Calculated properties

DFT-PBE predicts that trigonal Ba3ZrSn2O9 (No. 164) has a computed min. direct gap of 3.117 eV.
DFT-PBEsol gives rhombohedral Co3SeSi2S (No. 160) a cell volume per atom of 12.8 A^3/atom.
Measurements on Li8GeO6 (P63cm) find a volume of 9.37 Å³/atom (diffraction). DFT-PBEsol gives hexagonal Li8GeO6 (No. 185) a cell volume per atom of 9.3 A^3/atom.
GLLB-SC predicts that BaPbO3 (Imma) has a computed VBM–CBM gap of 0.44 eV.
DFT (r2SCAN) predicts that orthorhombic AlPTe4 (No. 23) (remark: doubtful: it includes the strain energy of another functional's geometry) has a formation energy from the elements of -0.09 eV per atom.
r2SCAN+rVV10 gives NiN6H12O4 (C2/m) (+1.2% uniaxial strain along [010]) a maximum local spin moment of 1.572 Bohr magnetons, a total energy per atom referenced to zero strain of 0.004 meV atom⁻¹ and a σ (uniaxial, tension positive) of 0.405 GPa.
PW91 predicts that KMgSb (P4/nmm) (-1.5% biaxial strain in the (001) plane) has an effective mass of electrons of 0.29 m_0.
DFT-PBE gives V3Ga2C (P4132) an a of 6.652 angstrom.
PET-OMat-S (machine-learned potential) gives tetragonal CoCuAl (No. 107) a VRH shear modulus G of 67.47 GPa, a Hill Young's modulus EH of 176.4 GPa, a c11 of 201.2 GPa, a c12 of 128.5 GPa, a c13 of 133.5 GPa and a c33 of 179.3 GPa.
PBE+U predicts that Na4VF7 (P1) has a maximum local spin moment of 1.900 Bohr magnetons.
DFT (r2SCAN) gives orthorhombic MnFePtCo5 (No. 47) (-3.6% uniaxial strain along [001]) an electronic density of states near the Fermi level (within about 0.2 eV) of 0.598 states/eV per atom, a degree of spin polarisation around EF of -50.17 % and a maximum local spin moment of 3.327 Bohr magnetons.
DFT (r2SCAN) predicts that rhombohedral Li2MnTi3O8 (No. 166) has a net magnetic moment μ of 0.00 μB/atom.